DFT results

compound, space group, system, measured, method, remark, result
ordered MgS₀.₆Te₀.₄, I-4m2, -, -, DFT-PBEsol, -, computed smallest direct gap 2.013 eV
NaRhO₂, Fd-3m, -, "NaRhO2 (R-3m): band gap 1.8 eV (298 K, UV-vis diffuse reflectance)", DFT-HSE06, -, computed smallest direct gap 3.345 eV
AlBN₂, R3m, at 1.5 GPa, -, DFT-HSE06, -, computed smallest direct gap 5.427 eV
Sr₃SeO₆, R-3, -, -, DFT-HSE06, -, computed smallest direct gap 4.869 eV
PbClI, P3m1, on the lattice of CaClI, -, DFT-r2SCAN, -, computed smallest direct gap 2.985 eV
Sc₃Tl₂InTe₆, C2/m, -, -, DFT-r2SCAN, doubtful: the gap is so narrow that the bands may be crossed or inverted, computed smallest direct gap 0.473 eV
MgHgSn₂P₄, I-4, +0.8% uniaxial strain along [001], -, LAK, -, computed smallest direct gap 1.367 eV
BeHgZn₃S₅, R3m, -, -, DD-r2SCANH+SOC, -, computed smallest direct gap 2.398 eV
Sb₆S₃Se₂Te₄, Cm, at 1.5 GPa, -, HSE06+D3(BJ), -, computed smallest direct gap 0.430 eV
Ba2Ca4P2SbAs, I4mm, -, -, LAK, -, computed smallest direct gap 2.245 eV
ordered Mg₀.₅Zn₀.₅O, P-4m2, -, "Mg0.5Zn0.5O (alloy, P63mc): band gap 4.5 eV (film)", r2SCAN0, -, computed smallest direct gap 4.493 eV
HfGe4SiN8, R3m, -, -, DFT-HSE06, -, computed smallest direct gap 2.764 eV
CsMg₄P₃, P4/mmm, -, -, DFT-HSE06, -, computed smallest direct gap 2.182 eV
SnGe₂SiO₈, P2/m, -, -, DFT-HSE06, -, computed smallest direct gap 3.900 eV
HgZn3Se2Te2, Cm, -, -, DFT-HSE06, -, computed smallest direct gap 0.972 eV
ordered Sc₀.₅Al₀.₅N, P3m1, at 5 GPa, -, DFT-HSE06, -, computed smallest direct gap 4.500 eV
Ga₃P₂Sb, I-4m2, +0.8% biaxial strain in the (001) plane, "Ga3P2Sb (alloy, F-43m): band gap 1.65 eV (film)", HSE03, -, computed smallest direct gap 1.027 eV
AuCuHgSnS₄, I-4, -, -, DFT-HSE06, -, computed smallest direct gap 0.422 eV; hole mass (harmonic mean over directions) 0.197 m_e
In₃AlP₂As₂, Amm2, -, -, r2SCAN+D3(BJ), -, computed smallest direct gap 1.082 eV
GaMoO₄F, P4/nmm, at 12 GPa, -, GW (G0W0@HSE06), -, computed smallest direct gap 6.156 eV
ordered NaBr₀.₂₅Cl₀.₇₅, Amm2, on the lattice of Ag4BrCl3, -, DFT-r2SCAN, -, computed smallest direct gap 5.231 eV
sinoite (Si₂N₂O), -, -3% biaxial strain in the (010) plane, -, DFT-HSE06, -, computed smallest direct gap 7.172 eV
AlBP₂, P3m1, "+2% uniaxial strain along [11-20], other dimensions held", -, DFT (LDA), -, computed smallest direct gap 1.080 eV
K₂SrSnS₄, I-42m, -3% biaxial strain in the (001) plane, -, WC, -, computed smallest direct gap 2.344 eV
SrCa₂NAs, P4/mmm, on the lattice of SrCa2NSb, -, HSE12, -, computed smallest direct gap 1.280 eV
HgPb2Br4, C2/m, -, -, DD-RSH-CAM, -, computed smallest direct gap 2.590 eV
CaMgPO4F, C2/c, -, -, DFT-HSE06, -, computed smallest direct gap 7.623 eV
Cs₂MgH₄, I4/mmm, -1.6% uniaxial strain along [100], -, AM05, -, computed smallest direct gap 3.239 eV
Cs₂POF₅, I4mm, -, -, evGW0@r2SCAN, -, computed smallest direct gap 8.373 eV
Ca₂Au₂SeTeF₂, P4mm, on the lattice of Ca2Ag2SeTeF2, -, vdW-DF, -, computed smallest direct gap 0.468 eV
ScZnAlO₄, R3m, +1.2% uniaxial strain along [0001], -, DD-RSH-CAM, -, computed smallest direct gap 6.563 eV
RhAsSe, P2₁3, at 10 GPa, -, HSE12s, -, computed smallest direct gap 2.126 eV